Calculated properties

[DFT (r2SCAN)] lautite (CuAsS), (001)-oriented surface, 5.4 Å thick film: mean nearest-neighbor separation = 2.158 Å, vertical distance between the film's topmost and bottommost nuclei = 4.138 Å, shortest interatomic distance = 2.119 Å
[SevenNet-l3i5+D3(BJ) (machine-learned potential)] In2SeS [Cm], sheet, 1 layer: cleavage energy = 0.3 J m-2
[r2SCANh] ordered WSe0.5Te1.5 [P3m1, trigonal], As_Te defect (site 1 of 3), with 8.33% arsenic (remark: doubtful): total magnetic moment per cell = 0.500 Bohr magnetons, largest atomic spin magnetic moment = 0.088 Bohr magnetons
[DFT (LDA)] rhombohedral Sb, C_i⁰ defect, 32-atom cell, μ_i = μ_i(pure element) (remark: doubtful: it includes the strain energy of another functional's geometry): energy of formation = 4.2 eV
[DFT (PBE)] Ge3N4 [I-43d, cubic], O_N defect, substituted fraction x = 1/16: computed widest DOS gap near the Fermi level E_F = 0.997 eV, computed gap between the highest occupied and lowest unoccupied levels = 0.000 eV
[BLYP] CuSr2O3 [Immm, orthorhombic]: DOS within ~0.2 eV of E_F = 0.121 states/eV per atom
[DFT (PBE)] NiPtCo [Imm2, orthorhombic]: DOS within ~0.2 eV of E_F = 0.987 states/eV per atom, mean Fermi velocity ⟨v_F⟩ = 3.118 10⁵ m/s, spin polarization near E_F = -63.32 %, largest atomic spin magnetic moment = 1.867 Bohr magnetons
[hybrid DFT (HSE06)] ZrTeSe, sheet (remark: doubtful: it includes the strain energy of another functional's geometry): mixing energy relative to isostructural ZrTe2 and ZrSe2 sheets = 15.62 meV atom⁻¹
[DFT (PBEsol)] ordered Mg0.2Zn0.8O [Cm, monoclinic]: ΔH_f = -1.7 eV per atom
[HSE06+D3(BJ)] BiSbSe3 [R3m, rhombohedral], nanosheet, thickness 1 layer (remark: doubtful): VBM depth below vacuum = 6.1 eV
[DFT (PBEsol)] Au2Ag [Immm, orthorhombic], Ga_Au defect, with 25% gallium: a-axis length = 2.810 Å, cell parameter along the b axis = 4.175 Å, ⟨d_NN⟩ (dopant site, 12-fold coordination) = 2.867 Å
[PBE+D3(BJ)] WSSe [P-6m2], neutral W vacancy (next to 6 Se), 24-atom cell: total magnetic moment per cell = 0.016 Bohr magnetons, largest atomic spin magnetic moment = 0.002 Bohr magnetons
[HSE06@PBE] monoclinic Ga2S3 [Cc, monoclinic]: computed min. direct gap = 2.600 eV [measured: band gap 3.2 eV]
[MACE-MPA-0 (machine-learned potential)] Mo2WSi6 [C222, orthorhombic]: lowest optical-branch frequency at the BZ center (negative for an imaginary mode) = 138.8 cm-1
[DFT (r2SCAN)] Sr3P4(010) [Fdd2, orthorhombic], 4.3 Å thick film: electron affinity = 1.7 eV
[PET-MAD-S 1.6 (machine-learned potential)] CdMgTe2 [P3m1], (11-20) surface, 4.6 Å film: γ_surf = 0.3 J m-2
[DFT (PBEsol)] hexagonal LaCl3, O_i⁰ defect, in the lanthanum-rich limit, using a cell of 24 atoms: energy of formation = 0.6 eV
[DFT (PBEsol)] Na3As-type Na3Sb, Cd_Na defect (9-fold site), substituted fraction x = 1/18 (remark: doubtful): total magnetic moment per cell = 0.157 Bohr magnetons, largest atomic spin magnetic moment = 0.007 Bohr magnetons
[DFT (r2SCAN)] Ge2SiC [P-4m2, tetragonal], Sb_Si defect, substituted fraction x = 1/8: a-axis length = 3.606 Å, cell length c = 5.176 Å, ⟨d_NN⟩ (dopant site, 4-fold coordination) = 2.533 Å, relative variation of the volume per atom = 2.568 %
[DFT (PBEsol)] ordered Ta0.5Nb0.5C(11-20) [R-3m, rhombohedral], 4.7 Å thick film: γ_surf = 3.6 J m-2
[DFT (PBEsol)] SnPtSe2S2, sheet: computed band gap = 0.7 eV
[DFT (LDA)] cubic SnBaO3 [Pm-3m, cubic]: G_Hill = 104.2 GPa, VRH Young's modulus = 259.0 GPa, C11 = 314.1 GPa, C12 = 94.23 GPa, C44 = 100.6 GPa, ν_VRH = 0.242 [measured: shear modulus 99.9 GPa (cubic, ceramic, 298 K, about 95% dense), Young's modulus 244 GPa (powder, ultrasonic pulse-echo), Poisson's ratio 0.22 (cubic, ceramic, 298 K, about 95% dense, derived from measured E and G)]
[DFT (PBE)] Nb2NaKO6 [R3, rhombohedral]: mass density = 3.942 g/cm3, mean nearest-neighbor separation = 2.033 Å, a-axis length = 5.450 Å, cell length c = 16.90 Å, average distance d_avg from Na to the 6 nearest atoms = 2.537 Å, average distance d_avg from K to the 6 nearest atoms = 2.682 Å [measured: K0.5Na0.5NbO3 (alloy, monoclinic perovskite): density 4.54 g/cm³ (ceramic, X-ray density, X-ray diffraction)]
[MACE-MPA-0+D3(BJ) (machine-learned potential)] BiSb3Te6 [P1, triclinic], V_Sb⁰ defect (site 3 of 3), 30-atom cell, μ_i = μ_i(pure element): energy of formation = 1.0 eV
[DFT (PBE)] VTiSi4(001) [P2/c, monoclinic], 8.1 Å thick film: computed band gap = 0.0 eV
[DFT (LDA)] In3P2As(100) [I4/mmm, tetragonal], 5.9 Å thick film (remark: doubtful: it includes the strain energy of another functional's geometry): γ_surf = 0.9 J m-2
[PW91] Mo3Ta2ZrC6 [P2/m, monoclinic]: DOS within ~0.4 eV of E_F = 0.418 states/eV per atom
[revPBE+D3(BJ)] SnO, In_Sn defect in a sheet, with 25% indium (remark: doubtful: the average over energy may be far from the value at the Fermi level itself, and can even change the other way): DOS within ~0.4 eV of E_F = 0.353 states/eV per atom
[DFT (PBEsol)] Pt2Mo, (001)-oriented film, thickness ≈ 12 Å: DOS within ~0.2 eV of E_F = 0.848 states/eV per atom
[revPBE] HfZr3CN3 [Pmmm], Ti substituting for Hf, 1 in 4: DOS within ~0.4 eV of E_F = 0.312 states/eV per atom
[MACE-MPA-0+D3(BJ) (machine-learned potential)] ZnSn3O4 [Pmm2, orthorhombic]: cell volume per atom = 18 Å³ per atom
[PET-OMAD-S (machine-learned potential)] AlGa2PAs2 [P3m1, trigonal]: cell volume per atom = 22 Å³ per atom